Computed values

Crystal, Symmetry, Case, Theory, Remark, Result, measured
CdZn3O4, Amm2, "Cu substituting for Zn (site 2 of 2), 8.33% Cu", PBEsol+U, -, calculated largest gap near EF 0.773 eV; calculated electronic gap between occupied and empty levels 0.773 eV, "CdZn3O4 (alloy, P63mc): band gap 2.46 eV (film, near-band-edge luminescence)"
ordered Mg0.25Cd0.25Zn0.5O, "P3m1, #156", "neutral O vacancy (VO) (next to 1 Cd and 3 Zn), 32-atom cell", PBEsol, -, calculated largest gap near EF 1.418 eV; calculated electronic gap between occupied and empty levels 1.418 eV, -
cadmium thioaluminate (CdAl2S4), "I41/amd, #141", -, RPBE+D3, -, calculated largest gap near EF 2.722 eV; calculated electronic gap between occupied and empty levels 2.722 eV, "CdAl2S4 (tetragonal, I-4): band gap 4.2 eV (approximate)"
ordered PbS0.5Se0.5, "R-3m, #166", "neutral S vacancy (VS), under +1.5% of biaxial strain in the (0001) plane ({111} on the underlying cubic axes), 28-atom cell", PW91, -, calculated largest gap near EF 0.363 eV; calculated electronic gap between occupied and empty levels 0.363 eV, "undoped PbS0.5Se0.5 (alloy, Fm-3m): band gap 0.33 eV (300 K)"
Mo1 S1 Se1, "P-6m2, #187", "As incorporated on the Se sublattice (AsSe), 1 in 8", HSE06, -, calculated largest gap near EF 0.491 eV; calculated electronic gap between occupied and empty levels 0.000 eV, "Mo1 S1 Se1 (P3m1): optical gap 1.78 eV (film, 1 layer, 0 K, photoluminescence of the neutral exciton)"
As6 Ga5 In1, "P31m, #157", -, HSE06@PBE, -, calculated largest gap near EF 0.952 eV; calculated electronic gap between occupied and empty levels 0.952 eV, -
hexacelsian (barium aluminosilicate), "P-3, #147", -, PBEsol, -, calculated largest gap near EF 4.931 eV; calculated electronic gap between occupied and empty levels 4.931 eV, -
BaSrCl4, P4/mmm, "Cs substituting for Ba, 12.5% Cs", PBE, -, calculated largest gap near EF 5.146 eV; calculated electronic gap between occupied and empty levels 0.000 eV, -
ordered W0.25Mo0.75S1.5Se0.5, "P3m1, #156", -, LDA, -, calculated largest gap near EF 0.263 eV; calculated electronic gap between occupied and empty levels 0.263 eV, -
PtPdRu2Si4, Pm, -, PBE0, -, calculated largest gap near EF 1.091 eV; calculated electronic gap between occupied and empty levels 1.091 eV, -
molybdenum diselenide (MoSe2), -, "vanadium incorporated on the Mo sublattice in a sheet, 8.33% V", PBEsol, -, calculated largest gap near EF 1.493 eV; calculated electronic gap between occupied and empty levels 0.000 eV, -
AsI3, -, sheet, HSE06, -, calculated largest gap near EF 2.887 eV; calculated electronic gap between occupied and empty levels 2.887 eV, -
ordered ZnSe0.25S0.75, "P-43m, #215", -, LDA, -, calculated largest gap near EF 1.679 eV; calculated electronic gap between occupied and empty levels 1.679 eV, -
scandium oxysulfide (Sc2O2S), "P63/mmc, #194", -, PBE, -, calculated largest gap near EF 2.004 eV; calculated electronic gap between occupied and empty levels 2.004 eV, -
2H-tungsten diselenide, "P63/mmc, #194", -, rVV10, -, calculated largest gap near EF 0.815 eV; calculated electronic gap between occupied and empty levels 0.815 eV, band gap 1.22 eV (indirect)
NaAlSi2O6 jadeite, -, "neutral O vacancy (VO) (site 2 of 3), 40-atom cell", HSE06@PBE, -, calculated largest gap near EF 4.923 eV; calculated electronic gap between occupied and empty levels 4.923 eV, -
O9 Pb3 Ti2 Zr1, "P4mm, #99", "neutral Zr self-interstitial (Zr_{i}), 30-atom cell", LDA, -, calculated largest gap near EF 0.909 eV; calculated electronic gap between occupied and empty levels 0.000 eV, -
ordered Mg0.5Zn0.5SiO3, "R3, #146", -, PBEsol, -, calculated largest gap near EF 4.589 eV; calculated electronic gap between occupied and empty levels 4.589 eV, -
SrPbTi2O6, Pmm2, -, HSEsol, -, calculated largest gap near EF 3.292 eV; calculated electronic gap between occupied and empty levels 3.292 eV, Pb0.5Sr0.5TiO3 (alloy): optical gap 3.55 eV (film)
Br4 Na2 Zn1, "Pnma, #62", -, HSE06@PBE, -, calculated largest gap near EF 5.060 eV; calculated electronic gap between occupied and empty levels 5.060 eV, -
ordered PbHf0.5Ti0.5O3, "Pmm2, #25", -, HSE06, -, calculated largest gap near EF 3.459 eV; calculated electronic gap between occupied and empty levels 3.459 eV, -
ordered W0.5Mo0.5SSe, "Cm, #8", "P incorporated on the S sublattice (PS) (next to 1 Mo and 2 W), 1 in 12", PBE+D3(BJ), -, calculated largest gap near EF 0.582 eV; calculated electronic gap between occupied and empty levels 0.000 eV, "W0.5Mo0.5SSe (alloy, P63/mmc): optical gap 1.74 eV (nanostructure, UV-Vis absorbance)"
Cs1 Cu1 O1, "Cmcm, #63", "F incorporated on the O sublattice (FO), 12.5% F", r²SCAN+D4, doubtful, calculated largest gap near EF 0.455 eV, -
ZrO2, Ccce, "Hf substituting for Zr, under +1.5% of biaxial strain in the (110) plane, 1 in 8", mBJ, -, calculated largest gap near EF 4.995 eV; calculated electronic gap between occupied and empty levels 4.995 eV, undoped ZrO2 (P21/c): band gap 5.5 eV